{"formula": "FeZnB8", "sg": "C2/m", "xc": "GGA-PBEsol", "calculated E_gap [eV]": 0.0}
{"formula": "Al2PSb", "sg": "R3m", "case": "+2% biaxial strain in the (0001) plane", "xc": "HSE06@PBE", "calculated E_gap [eV]": 0.9}
{"formula": "AlInNSb", "sg": "R3m, #160", "case": "+1.5% shear strain between [0001] and [1-100]", "xc": "WC", "calculated E_gap [eV]": 0.0}
{"formula": "Ge₅N₈Si", "sg": "Pm, #6", "xc": "HSE", "calculated E_gap [eV]": 3.8}
{"formula": "FeMnNi₆", "sg": "P4/mmm, #123", "xc": "MS2", "calculated E_gap [eV]": 0.0}
{"formula": "B1 BrRb", "xc": "LDA", "calculated E_gap [eV]": 4.2, "observed": "band gap = 7.2 eV (rock salt, mostly low-temperature values)"}
{"formula": "SnGeSi6", "sg": "P-42m", "xc": "HSE", "calculated E_gap [eV]": 0.7}
{"formula": "GeC4Si3", "sg": "P3m1", "xc": "GFN1-xTB (tight binding)", "calculated E_gap [eV]": 1.5}
{"formula": "GaInP₂", "sg": "P3m1, #156", "xc": "HSE06@PBE", "calculated E_gap [eV]": 1.5, "observed": "Ga0.5In0.5P (alloy, F-43m): band gap = 1.85 eV (direct)"}
{"formula": "zinc blende SZn", "sg": "F-43m, #216", "case": "+1% biaxial strain in the (111) plane", "xc": "GW (G0W0@PBE)", "calculated E_gap [eV]": 3.1, "observed": "SZn (sphalerite, F-43m): band gap = 3.8 eV (p-type)"}
{"formula": "Na₂O", "sg": "Pn-3m, #224", "xc": "RPBE", "calculated E_gap [eV]": 0.7}
{"formula": "AgInFe2Te4", "sg": "I-42m", "case": "-1.5% biaxial strain in the (001) plane", "xc": "GGA-PBEsol", "calculated E_gap [eV]": 0.0}
{"formula": "WZ InP", "xc": "r2SCANh", "calculated E_gap [eV]": 1.4, "observed": "InP (P63mc): band gap = 1.42 eV (nanostructure, 300 K, photoluminescence)"}
{"formula": "InNbO₄", "sg": "Imm2, #44", "xc": "GGA-PBE", "calculated E_gap [eV]": 3.5}
{"formula": "TiZr₂", "sg": "P6₃/mmc, #194", "xc": "GGA-PBE", "calculated E_gap [eV]": 0.0}
{"formula": "AgKBr2", "sg": "P4/mmm", "xc": "RPBE+D3", "calculated E_gap [eV]": 0.9}
{"formula": "SSeSn₂", "case": "freestanding sheet, on the lattice of Ge2SeS", "xc": "HSEsol", "calculated E_gap [eV]": 1.6}
{"formula": "AsSSbTe₂", "sg": "R3m, #160", "xc": "LDA", "calculated E_gap [eV]": 0.4}
{"formula": "Ti3Nb3C4", "sg": "P-3m1", "case": "at 10 GPa", "xc": "GGA-PBEsol", "calculated E_gap [eV]": 0.0}
{"formula": "Ba₂Br₃Cl₃Cs₂", "sg": "P-4m2, #115", "case": "on the lattice of Cs2Pb2Cl3Br3", "xc": "HSE06@PBE", "calculated E_gap [eV]": 5.3}
{"formula": "CsPbBr2Cl", "sg": "P4/mmm", "case": "+2% biaxial strain in the (110) plane, other dimensions held", "xc": "r2SCAN+rVV10", "calculated E_gap [eV]": 1.9, "observed": "unstrained CsPbBr2Cl (phase not stated): band gap = 2.57 eV (polycrystal)"}
{"formula": "Ge₅Sn₃", "sg": "P3m1, #156", "case": "-3.6% uniaxial strain along [0001]", "xc": "GGA-PBE", "calculated E_gap [eV]": 0.0}
{"formula": "AsGa₃P₂", "sg": "P3m1, #156", "xc": "r2SCAN+D3(BJ)", "calculated E_gap [eV]": 1.7}
{"formula": "CoIr₂Ni₅Si₈", "sg": "Pm, #6", "case": "+4.5% biaxial strain in the (001) plane, other dimensions held", "xc": "GGA-PBE", "calculated E_gap [eV]": 0.0}
{"formula": "AlLuO₃", "sg": "C2/m, #12", "case": "at 2 GPa", "xc": "GGA-PBE", "calculated E_gap [eV]": 4.2}
{"formula": "NaTaO3", "sg": "R3c", "xc": "GGA-PBEsol", "calculated E_gap [eV]": 2.8, "observed": "NaTaO3 (Pnma): optical gap = 4.0 eV (at room temperature, from the onset of optical absorption)"}
{"formula": "β-quartz GeO₂", "sg": "P6₂22, #180", "xc": "HSE06@PBE", "calculated E_gap [eV]": 5.1, "observed": "GeO2 (rutile, P42/mnm): band gap = 4.68 eV (10 K, optical absorption)"}
{"formula": "stannite-type Ag₂S₄SnZn", "case": "+2.4% biaxial strain in the (100) plane", "xc": "HSE06@PBE", "calculated E_gap [eV]": 1.2}
{"formula": "HfO₄Si", "sg": "Cmmm, #65", "case": "at 4.5 GPa", "xc": "GW (G0W0@PBE)", "calculated E_gap [eV]": 3.8, "observed": "HfO4Si (amorphous) at ambient pressure: band gap = 6.0 eV"}
{"formula": "BaO₆SrTi₂", "sg": "P4mm, #99", "xc": "GGA-PBEsol", "calculated E_gap [eV]": 1.8, "observed": "Ba0.5Sr0.5TiO3 (alloy, Pm-3m): optical gap = 3.96 eV (film)"}
{"formula": "Cd₂SeTe₂Zn", "sg": "P3m1, #156", "xc": "GGA-PBEsol", "calculated E_gap [eV]": 0.3}
{"formula": "2H-AgNiO₂", "sg": "P6₃/mmc, #194", "case": "on the lattice of AuNiO2", "xc": "GGA-PBEsol", "calculated E_gap [eV]": 0.0}